{"formula": "LaPd5", "sg": "P6/mmm", "xc": "PET-MAD-S 1.6 (machine-learned potential)", "mean atomic volume [Å³/atom]": 18.5, "measured": "volume = 17.97 Å³/atom (diffraction)"}